the (010) orthorhombic ZnGeN$_{2}$ surface (9.7 Å thick) was studied in revPBE, where its calculated smallest direct gap equals 1.608 eV. As measured, bulk ZnGeN2 (orthorhombic, Pna21) has a band gap of 3.3 eV (direct). the (001) C54 TiGe$_{2}$ surface (space group Fddd, no. 70) (4.4 Å thick) was studied in r2SCAN, where its N(E) within ~0.2 eV of E$_{F}$ equals 0.459 states/eV per atom. Within LDA, a neutral In vacancy (next to 8 In and 2 Ni) in KNi2In9 (space group P6/mmm) (24-atom cell) is found to have a N(E) within ~0.4 eV of E$_{F}$ of 0.331 states/eV per atom. Within PBE, the (101) LaRu$_{2}$P$_{2}$ surface (space group I4/mmm, no. 139) (3.8 Å thick) is found to have a work function of 4.37 eV. Within PBE, B20 CoSi (space group P2$_{1}$3, no. 198) is found to have a formation energy from the elements of -0.60 eV per atom. In experiments on it, the formation enthalpy is -95 kJ/mol (give or take 0.021, at 298 K, by Knudsen effusion mass spectrometry). Within PBEsol, Hf substituting for W in W (space group Im-3m) (1 in 32) is found to have a N(E) within ~0.4 eV of E$_{F}$ of 0.437 states/eV per atom. HfNbCN (space group P4/mmm, no. 123) was studied in vdW-DF-cx, where its N(E) within ~0.4 eV of E$_{F}$ equals 0.348 states/eV per atom. the (11$\bar{2}$0) WC-type MoC surface (7.3 Å thick) was studied in r2SCAN, where its work function equals 4.24 eV. Measurements on MoC (phase not stated) find a work function of 3.8 eV. the (11$\bar{2}$0) TiMoCS surface (space group P$\bar{6}$m2, no. 187) (4.8 Å thick) was studied in PBE, where its average nearest-neighbour interatomic distance equals 2.155 Å, its film thickness t from the outermost nuclear positions equals 6.010 Å and its min. internuclear distance equals 2.035 Å. Within PBEsol, the (110) surface of Co3Pd2 (space group I4/mmm) (3.7 Å film) is found to have a work function of 4.90 eV. Hf$_{3}$Zr$_{2}$S$_{5}$Te$_{5}$ (space group P3m1, no. 156) was studied in LDA (remark: doubtful: it includes the strain energy of another functional's geometry), where its formation energy from the elements equals -1.35 eV per atom. Bi2S3 (space group R-3m) was studied in HSE03, where its calculated bandgap energy equals 0.94 eV. As measured, Bi2S3 (orthorhombic, Pnma) has a band gap of 1.25 eV.